* tetragonal strontium stannate [I4/mcm, #140], uniaxially strained by -2.4% along [110]: MACE-MPA-0 (machine-learned potential) atomic volume 14 Å^3/atom [experiment: unstrained SrSnO3 (Pnma): volume 13.07 Å³/atom (diffraction)]